First-principles data

Formula, Space group, Case, Theory, Result, observed
Sr2GaNbO6, I4/m, -, HSE06 hybrid DFT, calculated smallest direct gap 5.046 eV, "band gap 3.8 eV (powder, diffuse reflectance)"
BaSr₂AlO₄F, I4/mcm, (110)-plane biaxial strain: -1.6%, HSE06 hybrid DFT, "calculated smallest direct gap 6.210 eV; hole mass (harmonic mean over directions) 1.728 m_e; energy relative to the unstrained cell 4.974 meV/atom; mean in-plane stress, positive in tension -3.446 GPa", -
CdAl4P4Te, R3m, -, PBE0-1/3, calculated smallest direct gap 2.879 eV, -
Cs₂Li₂ZrSe₄, C222, -, GAM, calculated smallest direct gap 2.590 eV, -